Computed values

Nb3Mn (Cmmm); PET-OMat-S (machine-learned potential); bulk elastic modulus 168 GPa
LaHgAsO (P4/nmm); SevenNet-0 (machine-learned potential); enthalpy of formation -1.65 eV atom⁻¹
Zr4PtCu (Cmmm); GGA-PBEsol; enthalpy of formation -0.43 eV atom⁻¹
B2 PtAl (Pm-3m); MS1; atomic volume 14.2 Å³ per atom
In3AlAs4 (Amm2); GGA-PBEsol; atomic volume 26.7 Å³ per atom
Pb2SSe (R-3m); GGA-PBEsol; enthalpy of formation -0.55 eV atom⁻¹
Pd2InHf (P4/mmm), cell parameters taken from Pd2InAl; HISS (remark: without LO-TO splitting); highest phonon wavenumber at q = 0 (without LO–TO splitting) 187 1/cm
In2Ga3Ge (Pm); HISS; calculated band gap Eg 0.00 eV
Ru3PtAl4 (Pmmm); PET-OMat-S (machine-learned potential); G_VRH 101.7 GPa; Young's modulus E in the Hill approximation 259.6 GPa; Poisson's ratio (Voigt–Reuss–Hill average) 0.277; polycrystalline longitudinal sound velocity 5.993 km s⁻¹; polycrystalline transverse sound velocity 3.330 km s⁻¹; elastic-constant Debye temperature TD 461.2 K
Ga2Te5 (I4/m), +2.25% uniaxial deformation along [100]; MACE-MPA-0 (machine-learned potential); frequency of the lowest Γ-point optical mode (negative values denote imaginary frequencies) 52.86 1/cm
Ba4SSe3 (R-3m); PET-MAD-S 1.6 (machine-learned potential); enthalpy of formation -2.43 eV atom⁻¹
ZrRhNiCu (Pmmm); GGA-PBEsol; frequency of the lowest Γ-point optical mode (negative values denote imaginary frequencies) 154.1 1/cm
Hf3VC4 (Pm-3m); r2SCAN meta-GGA; atomic volume 11.7 Å³ per atom
MgCd7O8 (P3m1); PET-OMat-S (machine-learned potential); direction-averaged lattice contribution to the thermal conductivity at room temperature 7.843 W/(m K); phonon thermal conductivity perpendicular to the c-axis at room temperature 7.126 W/(m K); lattice thermal conductivity κL along c at room temperature 9.275 W/(m K); mean κ_lat of the monoisotopic crystal at room temperature 8.095 W/(m K)
Ca2PtNi3 (R-3m); r²SCAN-L; atomic volume 16.2 Å³ per atom
Zr2TaC3 (P-3m1); PET-OMat-S (machine-learned potential) (remark: without LO-TO splitting); highest phonon wavenumber at q = 0 (without LO–TO splitting) 630 1/cm
AuAg2Zn (I-4m2), cell parameters taken from AuCu2Zn; GGA-PBEsol; calculated band gap Eg 0.00 eV
TeSe2 (R-3m); PET-MAD-S 1.6 (machine-learned potential) (remark: doubtful: it includes the strain energy of another functional's geometry); total-energy difference E − E_C2 -32.22 meV atom⁻¹
HfRhCuSn (F-43m); r2SCAN meta-GGA; atomic volume 16.5 Å³ per atom
HfZrCo2Zn (Imm2), +2.25% uniaxial deformation along [010]; HSE06 hybrid DFT; density of states within about 0.2 eV of the Fermi energy 0.541 states/eV per atom; E(ε) − E(0) 4.899 meV atom⁻¹; tension-positive uniaxial stress 4.527 GPa
SnPbGe2Si8 (P1); r2SCAN meta-GGA; atomic volume 22.9 Å³ per atom
Lu4C2SSe (P-6m2); PET-OMAD-S (machine-learned potential); atomic volume 17.4 Å³ per atom
SbPO4 (Cmcm); HSE06+BSE; binding energy of the first direct exciton 0.620 eV; lowest dipole-allowed exciton energy 4.498 eV; refractive index at 589 nm including excitonic effects 2.089
HfIn3N4 (Pm-3m), +1.6% biaxial strain in the (110) plane, other dimensions held; rVV10; density of states within about 0.2 eV of the Fermi energy 0.280 states/eV per atom; E(ε) − E(0) 6.904 meV atom⁻¹; mean in-plane stress (negative in compression) 5.351 GPa
CaSnSe3 (Pnma); r²SCAN+D3(BJ); calculated minimum direct band gap 0.576 eV
ScTi2Al4 (I4/mmm); HSE06 hybrid DFT; calculated band gap Eg 0.00 eV
HfSnPtS6 (P3m1); rVV10; atomic volume 21.8 Å³ per atom
α-WP2; GGA-PBEsol (remark: without LO-TO splitting); highest phonon wavenumber at q = 0 (without LO–TO splitting) 490 1/cm; vs experiment: highest zone-centre phonon 508 cm⁻¹ (single crystal, Raman scattering)
CsRb2Na3Bi2 (R-3m); r2SCAN meta-GGA; enthalpy of formation -0.47 eV atom⁻¹
Au2ZnGeTe4 (I-4); PET-OMat-S (machine-learned potential) (remark: without LO-TO splitting); highest phonon wavenumber at q = 0 (without LO–TO splitting) 191 1/cm
Pb3Sn2S3Se2 (R3m), at 2 GPa; PET-OMAD-S (machine-learned potential); frequency of the lowest Γ-point optical mode (negative values denote imaginary frequencies) 36.30 1/cm
LiCaScF6 (P-6); GGA-PBEsol; frequency of the lowest Γ-point optical mode (negative values denote imaginary frequencies) -133.2 1/cm; one-third of the trace of the high-frequency dielectric tensor 2.640; isotropically averaged refractive index n(λ → ∞) 1.625; birefringence (ne − no) 0.044